Within MACE-MPA-0 (machine-learned potential), La4SnSe3 (lanthanum tin selenide) (space group I4/mmm) (-0.8% [100] uniaxial strain) is found to have a volume of 30 Å³/atom.
the Cr-Ni compound CrNi2 (space group Cmcm) (cell parameters taken from WNi2) was studied in PBEsol (remark: without LO-TO splitting), where its top optical phonon equals 225 cm-1.
Within r2SCAN, Al4Ga2PNAs4 (space group Cm) (under +1.5% shear between [001] and [010]) (remark: without LO-TO splitting) is found to have a top optical phonon of 617 cm-1.
Within HISS, dreyerite (VBiO4) (biaxially strained by +1.5% in the (001) plane) is found to have a volume of 14 Å³/atom. Experimentally, unstrained VBiO4 (I41/amd) has a volume of 14.63 Å³/atom (diffraction).
TiHf2CN2 (space group I4mm) was studied in HSE06 (remark: doubtful: it includes the strain energy of another functional's geometry), where its energy of formation equals -1.5 eV/atom.
Within DD-r2SCANH+SOC, Sc2Se3 (scandium selenide) (space group R-3c) is found to have a calculated smallest direct gap of 2.095 eV. Experimentally, Sc2Se3 (Fddd) has a band gap of 2.13 eV.
Mg3Rh2PtIn3 (space group P-62m) was studied in vdW-DF-C09, where its density of states within about 0.2 eV of the Fermi level equals 0.473 states/eV per atom.
Mn6AlGa2Si3 (manganese aluminum gallium silicide) (space group Immm) was studied in PBEsol, where its bulk modulus equals 176 GPa.